| compound | space group | system | experimental value | method | remark | result |
|---|---|---|---|---|---|---|
| Sn2GeSe6 | C2/m, no. 12 | freestanding sheet, 1L | - | r²SCAN+D3(BJ) | - | ionization energy 6.10 eV |
| Y2Al3In3N8 | R-3m | - | - | WC | doubtful: it includes the strain energy of another functional's geometry | ΔE_mix vs. R-3m YIn3N4 and R-3m YAl3N4 71.06 meV/atom |
| copper (Cu) | - | (110) surface plane, d_slab = 11.3 Å | Cu (fcc, Fm-3m): mean surface energy 1.7 J/m² | r²SCAN | - | surface energy 1.82 J m⁻² |
| ordered SrTe0.25Se0.75 | Pm-3m, no. 221 | - | - | PET-OMAD-S (machine-learned potential) | - | transverse acoustic velocity vT in polycrystalline form 2.340 km/s; Debye characteristic temperature from elastic data 245.4 K |
| V2HfSi | Fm-3m | (110) surface, 4.3 Å film | - | GGA-PBE | doubtful: it includes the strain energy of another functional's geometry | surface energy 1.73 J m⁻² |
| silver (Ag) | - | (111) surface plane, d_slab = 18.7 Å | Ag (Fm-3m): mean surface energy 1.14 J/m² | SevenNet-0 (machine-learned potential) | - | surface energy 0.73 J m⁻² |
| monoclinic gallium(III) sulfide | - | - | formation enthalpy -516 kJ/mol (298 K, thermochemical tables) | PBE+D3(BJ) | - | E_form -0.83 eV/atom |
| yttrium oxyselenide (Y2O2Se) | P-3m1, no. 164 | (11-20) surface plane, d_slab = 7.7 Å | - | GGA-PBE | - | mean nearest-neighbour (NN) spacing 2.329 Å; slab thickness d between the centres of the outermost atoms 6.241 Å; shortest interatomic distance d_min 2.164 Å |
| ordered Al0.5Ga0.5P | P-4m2, no. 115 | - | - | GFN1-xTB (tight binding) | - | atomic volume 21.9 Å^3/atom |
| fluorite-type lead fluoride | - | Cl substitutional on F, 1 out of 16 | undoped PbF2 (cubic, Fm-3m): band gap 5.0 eV | mBJ | - | theoretical width of the largest electronic gap close to EF 5.643 eV; theoretical highest occupied to lowest unoccupied eigenvalue gap 5.643 eV |
| CsCl-type IrAl | - | neutral H interstitial, 32-atom simulation cell | - | GGA-PBEsol | doubtful | DOS within ~0.4 eV of EF 0.306 states/eV per atom |
| 2H-silver aluminate | - | neutral H interstitial, pure-element reservoirs, 32-atom supercell | - | GGA-PBEsol | - | defect formation enthalpy ΔHf 1.27 eV |
| ordered Hf0.5Ti0.5Si2 | Amm2, no. 38 | Ga substitutional on Si (site 3 of 4), 5% Ga doping | - | optB88-vdW | - | DOS within ~0.4 eV of EF 0.255 states/eV per atom |
| ordered PbZr0.5Ti0.5O3 | Pmm2, no. 25 | neutral Ti on the Pb site, 30-atom simulation cell | - | r²SCAN | - | total magnetic moment per cell 2 μB; maximum atom-resolved spin moment 0.761 μB |
| ZnCl2 | P42/nmc | sheet, 3 layers | - | HSE06@PBE | - | E_vac − E_CBM 3.32 eV |
| V2Si3C5 | P3m1 | neutral C-on-Si antisite (site 3 of 3), 40-atom cell | - | optB86b-vdW | - | DOS within ~0.4 eV of EF 0.403 states/eV per atom; near-EF spin polarization 5.13 %; maximum atom-resolved spin moment 0.162 μB |
| AlB2-type vanadium diboride | - | O substitutional on B, 1 out of 16 | - | GGA-PBEsol | - | lattice parameter along the a axis 2.992 Å; c 3.018 Å; ⟨d⟩ from the doped site to its 3 NNs 1.682 Å; relative change in volume per atom 2.373 % |
| SnSb2S2Te2 | R3m, no. 160 | As substitutional on Te (3-fold site), 1 out of 8 | - | PET-MAD-S 1.6 (machine-learned potential) | doubtful: it includes the strain energy of another functional's geometry | substitutional energy 0.20 eV |
| ordered AgBiSe0.5S1.5 | R-3m, no. 166 | - | - | GGA-PBEsol | - | E_form -0.26 eV/atom |
| bcc indium(111) surface | - | d_slab = 6.4 Å | bulk In (phase not stated): band gap 0 eV (a metal, no gap) | GGA-PBEsol | - | theoretical E_gap 0.00 eV |
| Sr2HfRuO6 | I4/m, no. 87 | - | - | GGA-PBE | - | DOS within ~0.4 eV of EF 0.290 states/eV per atom; near-EF spin polarization -73.37 %; maximum atom-resolved spin moment 1.401 μB |
| anatase-type zirconia(110) surface | - | d_slab = 7.1 Å | - | HSE06@PBE | - | ionization energy 7.12 eV |
| tantalum pentoxide (Ta2O5) | Pmmn, no. 59 | (100) surface plane, d_slab = 9.6 Å | - | GGA-PBEsol | - | surface energy 0.82 J m⁻² |
| ordered InSe0.5S0.5 | P-3m1, no. 164 | freestanding sheet, 1L | - | HSE06@PBE | doubtful | ionization energy 6.57 eV |
| ordered In0.5Ga0.5P(11-20) surface | P3m1, no. 156 | d_slab = 6.1 Å | bulk In0.5Ga0.5P (alloy, F-43m): band gap 1.85 eV (direct) | HSE | - | theoretical E_gap 1.79 eV |
| PdTe2 | P-3m1 | - | formation enthalpy -75.75 kJ/mol (298.15 K, solution calorimetry) | MACE-MPA-0 (machine-learned potential) | - | E_form -0.37 eV/atom |
| MnP-type PdSi | Pnma | (010) surface, 3.5 Å film | - | GGA-PBE | - | vacuum work function 4.58 eV |
| stishovite (silica) | - | (100) surface plane, d_slab = 6.3 Å | SiO2 (amorphous): ionisation energy 9.4 eV | LAK | - | ionization energy 9.20 eV |
| ruthenium (Ru) | - | (10-10) surface plane, d_slab = 14.0 Å | - | GGA-PBEsol | - | DOS within ~0.2 eV of EF 1.220 states/eV per atom |
| ordered GaTe0.5Se0.5 | P6_3mc, no. 186 | freestanding sheet, 1L | - | HSE06@PBE | doubtful | ionization energy 5.82 eV |
| hexagonal cadmium sulfide(11-20) surface | - | d_slab = 4.2 Å | CdS (P63mc): ionisation energy 7.26 eV (photoemission) | HSE06@PBE | - | ionization energy 6.85 eV |
| Fe2VSe4 | C2/m | sheet, 1 layer | - | LDA | - | net spin moment 0.82 μ_B/atom |